Calculated properties

At the HSE06 level, InB₃As₄ (Cm, No. 8) shows a formation energy of 0.12 eV per atom.

As measured, BiSBr (Pnma) has a formation enthalpy of -168.2 kJ/mol (powder, 298 K, decomposition pressure measurements). According to r²SCAN+D3(BJ), bismuth sulfobromide (BiSBr) (P3m1, No. 156) has a formation energy of -0.73 eV per atom.

At the r²SCAN level, Ba₂SrIn (P4mm, No. 99) shows a formation energy of -0.27 eV per atom.

According to MS2, Zr₂SnSSe₅ (P3m1, No. 156) (remark: doubtful: it includes the strain energy of another functional's geometry) has a formation energy of -1.14 eV per atom.

At the PBEsol+D3(BJ) level, CdZn₅S₄Te₂ (Cm, No. 8) (remark: doubtful: it includes the strain energy of another functional's geometry) shows a formation energy of -0.60 eV per atom.

At the WC level, BaCu₂Al (P6₃/mmc, No. 194) shows a formation energy of -0.21 eV per atom.

According to AM05, Pt₇Ag (Fm3̄m, No. 225) has a formation energy of 0.00 eV per atom.

According to vdW-DF-C09, CaInLaGa (F4̄3m, No. 216) has a formation energy of -0.53 eV per atom.

At the BEEF-vdW level, Au2P2TeSe3 (P1) shows a formation energy of 0.01 eV per atom.

At the PET-OMAD-S (machine-learned potential) level, Ga₃P₂As (Pmm2, No. 25) shows a formation energy of -0.37 eV per atom.

At the MACE-MPA-0 (machine-learned potential) level, LaAuZnGa2 (I-4m2) shows a formation energy of -0.62 eV per atom.

According to PBEsol+D3(BJ), CuAgGaBO₄ (I4̄, No. 82) (remark: doubtful: it includes the strain energy of another functional's geometry) has a formation energy of -1.32 eV per atom.